Simulation summary

PBEsol gives Hf3SnO8 (space group P-1) an energy per atom referenced to the C222 atomic arrangement of -2.531 meV per atom. PBE+D3(BJ) gives In₂SeS (space group No. 160) a bulk modulus B of 29 GPa. PBE+D3(BJ) gives W₃MoSe₈ (space group No. 44) (under biaxial strain of -1.6% in the (010) plane) an atomic volume of 19.3 Å³/atom. r2SCAN gives Co2Pt3Si10 (space group I4/mmm) (at 6 GPa) an a-axis length of 3.813 angstrom, a c-axis length of 28.87 angstrom, a volumetric mass density of 7.785 g/cm3, a mean nearest-neighbour distance of 2.348 angstrom, a minimum distance from Si to its nearest neighbors of 2.289 angstrom and a maximum distance from Si to its first-shell neighbors of 2.696 angstrom. LDA predicts that AlBN2 (space group P-6m2) (at 4 GPa) has an electron effective mass m* of 0.50 m₀. r2SCAN predicts that K₄CdP₂ (space group No. 166) (under uniaxial strain of -0.8% in the [11-20] direction) (remark: without LO-TO splitting) has a maximum zone-center phonon frequency (no LO-TO splitting) of 345 1/cm. As measured, unstrained K4CdP2 (R-3m) has a highest zone-centre phonon of 355 cm⁻¹ (powder, far-infrared absorption). PET-OMat-S (machine-learned potential) gives ScAl3N4 (space group P3m1) an atomic volume of 11.6 Å³/atom. r2SCAN gives rock-salt SnAs (space group Fm-3m) an atomic volume of 23.7 Å³/atom. PBEsol gives Au₂P₃ (space group No. 12) (under uniaxial strain of -1.6% in the [010] direction) an a-axis length of 5.859 angstrom, a lattice parameter b of 14.30 angstrom, a c-axis length of 4.725 angstrom, a volumetric mass density of 8.643 g/cm3, a mean nearest-neighbour distance of 2.257 angstrom and a minimum distance from Au to its nearest neighbors of 2.332 angstrom. Experimentally, Au2P3 (C2/m) has a = 5.863, b = 14.439, c = 4.674 Å (X-ray diffraction, on the paper's own axes). PBEsol predicts that ScAl3O6 (space group R3) has an enthalpy of formation of -3.17 eV per atom. PBE+rVV10L gives YNi₂Si₂ (space group No. 139) (under uniaxial strain of +1.6% in the [100] direction) an average DOS within approximately ±0.2 eV of the Fermi level of 0.595 states/eV per atom. PET-OMat-S (machine-learned potential) predicts that ScAlN₂ (space group No. 8) (under uniaxial strain of +1.5% in the [001] direction) has an atomic volume of 12.4 Å³/atom. PBEsol gives NbWAl10 (space group P312) an atomic volume of 15.6 Å³/atom. PET-OMAD-S (machine-learned potential) predicts that MgZn₃Se₄ (space group No. 156) has an atomic volume of 23.3 Å³/atom. PBE+D3(BJ) predicts that AgAsO₂ (space group No. 99) has a volumetric mass density of 6.804 g/cm3, a mean nearest-neighbour distance of 2.092 angstrom, an a-axis length of 3.653 angstrom, a c-axis length of 3.928 angstrom and a ⟨d⟩ from the As site to its 4 NNs of 1.989 angstrom. MS2 gives ScGaAl₂N₄ (space group No. 8) (pressure: 10 GPa) an electron effective mass m* of 0.29 m₀. r2SCAN gives a 2D slab of Zr₂S₂SeTe a conduction band minimum below the vacuum level of 5.44 eV. rev-vdW-DF2 predicts that Si₃C₂ (space group No. 160) (under biaxial strain of -4.5% in the (0001) plane, other dimensions fixed) has a mean nearest-neighbour distance of 1.881 angstrom, a minimum distance from C to its nearest neighbors of 1.587 angstrom and a maximum distance from C to its first-shell neighbors of 1.864 angstrom. MACE-MPA-0 (machine-learned potential) predicts that MoSn₃S₈ (space group No. 166) has a shear modulus (VRH average) of 21.87 GPa, a Hill Young's modulus E_H of 54.01 GPa, an elastic constant C11 of 70.62 GPa, an elastic constant C12 of 20.42 GPa, an elastic constant C13 of 12.71 GPa and an elastic constant C33 of 72.63 GPa. PBEsol gives La₃Tl (space group No. 221) (under biaxial strain of +2.4% in the (001) plane) an atomic volume of 31.3 Å³/atom. Experimentally, unstrained La3Tl (Pm-3m) has a volume of 32.39 Å³/atom (diffraction). rev-vdW-DF2 predicts that TiSnS₂Se₂ (space group No. 156) has an atomic volume of 22.7 Å³/atom. PBE gives BaSrTi₂O₆ (space group No. 225) an a-axis length of 7.976 angstrom, a volumetric mass density of 5.455 g/cm3, a mean nearest-neighbour distance of 2.159 angstrom, a minimum distance from O to its nearest neighbors of 1.994 angstrom and a maximum distance from O to its first-shell neighbors of 1.994 angstrom. PBEsol+U predicts that La₂TiNiO₆ (space group No. 225) has a maximum local spin moment of 1.782 μ_B. In experiments on La2TiNiO6 (P21/c), the ordered moment is 2.05 μB (for Ni, 1.5 K, neutron powder diffraction). MACE-MPA-0 (machine-learned potential) predicts that Ta₃Pt₃Ge₂Si (space group No. 174) has a lowest q = 0 optical phonon frequency ν_opt (minus sign if imaginary) of 44.67 1/cm. PBE predicts that SrHF (space group No. 216) (constrained to the BaHF lattice) (remark: doubtful; without LO-TO splitting) has a maximum zone-center phonon frequency (no LO-TO splitting) of 549 1/cm. PBEsol gives WMo (space group No. 65) (under uniaxial strain of +0.5% in the [001] direction) a maximum distance from W to its first-shell neighbors of 2.733 angstrom and an average Poisson strain of -0.153 %. r2SCAN gives CsCl-type ZrRu an atomic volume of 17.3 Å³/atom. As measured, it has a volume of 17.21 Å³/atom (diffraction). PBEsol gives NbCo₂ (space group No. 227) (under biaxial strain of -0.5% in the (111) plane) an atomic volume of 12.1 Å³/atom. Experimentally, unstrained NbCo2 (Fd-3m) has a volume of 12.95 Å³/atom (diffraction). rigid-ion Morse (force field) predicts that ZrO₂ (space group No. 137) (under uniaxial strain of -1% in the [001] direction) (remark: doubtful) has a lowest q = 0 optical phonon frequency ν_opt (minus sign if imaginary) of 443.1 1/cm. PBEsol gives YCu₂Er (space group No. 225) an elastic constant C12 of 51.16 GPa, an elastic constant C44 of 41.08 GPa, a maximum local spin moment of 2.542 μ_B, a Poisson's ratio (Voigt–Reuss–Hill average) of 0.281, a longitudinal sound velocity v_l (polycrystalline) of 3.899 km s⁻¹ and a transverse sound velocity v_t of the polycrystalline aggregate of 2.151 km s⁻¹. PBE predicts that RbSnBr3 (space group Pm-3m) (+1% biaxial strain in the (111) plane) has a calculated smallest valence-to-conduction band gap at the same k-point of 0.594 eV. RPBE gives Sn₃C₂Ge (space group No. 186) (under biaxial strain of +3% in the (11-20) plane, other dimensions fixed) an average DOS within approximately ±0.4 eV of the Fermi level of 0.213 states/eV per atom.